{"compound": "LiBeAs", "space_group": "P-6m2", "method": "HSE06", "calculated band gap E_g [eV]": 0.0}
{"compound": "CsHI2", "space_group": "I4/mcm", "method": "r2SCAN", "lattice parameter a [Å]": 8.393, "unit-cell parameter c [Å]": 9.747, "volumetric mass density [g cm⁻³]": 3.751, "mean NN distance [Å]": 2.431}
{"compound": "Hg3STe2", "space_group": "P3m1", "method": "PBEsol", "G_VRH [GPa]": 13.45, "Young's modulus (Voigt–Reuss–Hill average) [GPa]": 36.72, "elastic stiffness c11 [GPa]": 67.21, "elastic stiffness c12 [GPa]": 34.80, "elastic stiffness c13 [GPa]": 31.86, "elastic stiffness c33 [GPa]": 76.22}
{"compound": "LuAuSSe", "space_group": "R-3m", "method": "PBEsol", "elastic stiffness c33 [GPa]": 100.3, "elastic stiffness c44 [GPa]": 25.99, "Poisson's ratio ν_H in the Hill approximation": 0.413, "longitudinal wave velocity of the polycrystalline aggregate [km/s]": 3.123, "transverse acoustic velocity v_T in polycrystalline form [km/s]": 1.200, "θ_D from elastic constants [K]": 145.4}
{"compound": "TiMnNiAl", "space_group": "F-43m", "method": "PBEsol+DMFT", "maximum long-time d-shell magnetic moment in the paramagnetic phase [μB]": 0.433, "largest instantaneous d-shell magnetic moment [μB]": 1.837, "quasiparticle mass enhancement": 1.366}
{"compound": "KGaSi", "space_group": "P63/mmc", "method": "BEEF-vdW", "θ_D from elastic constants [K]": 323.7}
{"compound": "HgBe3S3Se", "space_group": "R3m", "method": "PBEsol", "remark": "doubtful", "static ε_r": 11}
{"compound": "Mg4Sn3GeSb8", "space_group": "P1", "method": "SOGGA", "formation enthalpy [eV atom⁻¹]": 0.0}
{"compound": "Hg3ZnSeTe3", "space_group": "Pmm2", "method": "HISS", "calculated minimum direct band gap [eV]": 0.658, "hole eff. mass (directional harmonic avg.) [m0]": 0.118}
{"compound": "MgZrRu4", "space_group": "F-43m", "method": "LDA", "cell volume per atom [Å3/atom]": 15}
{"compound": "BaPt3Ag2", "space_group": "P6/mmm", "method": "PBEsol", "remark": "without LO-TO splitting", "highest phonon wavenumber at q = 0 (without LO–TO splitting) [cm⁻¹]": 214}
{"compound": "Mg2SeS", "space_group": "P3m1", "system": "1 + 1 superlattice", "method": "PET-OMAD-S (machine-learned potential)", "cell volume per atom [Å3/atom]": 24}
{"compound": "CsHF", "space_group": "C2/m", "system": "pressure: 3 GPa", "method": "r2SCAN", "remark": "without LO-TO splitting", "highest phonon wavenumber at q = 0 (without LO–TO splitting) [cm⁻¹]": 4161}
{"compound": "Ta4GeSiN2", "space_group": "P-6m2", "method": "HSE06", "density of electronic states g(E) within roughly 0.2 eV on either side of the Fermi level [states/eV per atom]": 0.350}
{"compound": "Sr2IrRuFe2Sn4", "space_group": "C222", "system": "on the lattice of Sr2IrRuFe2Ge4", "method": "LDA", "magnetization M [μ_B/atom]": 0.2}
{"compound": "Mg3ZnGe2O8", "space_group": "R-3m", "method": "WC", "formation enthalpy [eV atom⁻¹]": -2.3}
{"compound": "ZnCdSe2", "space_group": "P3m1", "system": "(4,4) superlattice", "method": "HSE06", "calculated band gap E_g [eV]": 1.7, "lab value": "ZnCdSe2 (alloy, F-43m): band gap 2.1 eV (experimental value quoted from Adachi's 2009 compilation)"}
{"compound": "PbZnSe2", "space_group": "Cm", "system": "on the lattice of CdZnSe2", "method": "PET-OMAD-S (machine-learned potential)", "remark": "without LO-TO splitting", "highest phonon wavenumber at q = 0 (without LO–TO splitting) [cm⁻¹]": 263}
{"compound": "Mo2Ge", "space_group": "P-31m", "method": "PBEsol+DMFT", "maximum long-time d-shell magnetic moment in the paramagnetic phase [μB]": 0.084, "largest instantaneous d-shell magnetic moment [μB]": 1.776, "quasiparticle mass enhancement": 1.110}
{"compound": "K3RbCdAs2", "space_group": "R3m", "method": "SevenNet-0 (machine-learned potential)", "cell volume per atom [Å3/atom]": 41}
{"compound": "ScPt2Zn3", "space_group": "P6/mmm", "method": "WC", "density of electronic states g(E) within roughly 0.2 eV on either side of the Fermi level [states/eV per atom]": 0.556}
{"compound": "FrK3Br4", "space_group": "Cmmm", "method": "PET-MAD-S 1.6 (machine-learned potential)", "formation enthalpy [eV atom⁻¹]": -2.0}
{"compound": "LaHgAsO", "space_group": "P4/nmm", "method": "r2SCAN", "cell volume per atom [Å3/atom]": 21}
{"compound": "K2AgIrCl6", "space_group": "P-3m1", "method": "PBEsol", "elastic stiffness c13 [GPa]": 6.04, "elastic stiffness c33 [GPa]": 30.22, "elastic stiffness c44 [GPa]": 1.53, "Poisson's ratio ν_H in the Hill approximation": 0.355, "longitudinal wave velocity of the polycrystalline aggregate [km/s]": 2.354, "transverse acoustic velocity v_T in polycrystalline form [km/s]": 1.116}